Formula, Space group, Case, Theory, Result, observed
SiO2, Pna21, +1.5% uniaxial strain along [001], MACE-MPA-0 (machine-learned potential), atomic volume 15.9 Å3/atom, "unstrained SiO2 (P3221): volume = 12.58 Å³/atom (298 K, diffraction)"
Sn3SeTe2, "P-3m1, trigonal", at 1 GPa, DFT-PBE, atomic volume 30.4 Å3/atom, -
In2PtBi2, "C2/c, monoclinic", +3.6% biaxial strain in the (001) plane, PET-OMat-S (machine-learned potential), atomic volume 27.5 Å3/atom, -
Ba2CaNb3O9, "Cmmm, orthorhombic", -, DFT-PBEsol, density of states N(E) averaged over approximately EF ± 0.4 eV 0.238 states/eV per atom, -
InAlS3, Cm, -1% uniaxial strain along [010], PBE+D3(BJ), average electron effective mass 0.41 m₀, -
ErYAg6, "R-3m, rhombohedral", -, DFT-PBE, magnetization M 0.30 μB/atom, -
HfNbO4, P-4m2, -, DFT-PBE, atomic volume 11.0 Å3/atom, -
YSc2InN4, I4/mmm, -1.6% uniaxial strain along [110], SevenNet-0 (machine-learned potential), atomic volume 12.7 Å3/atom, -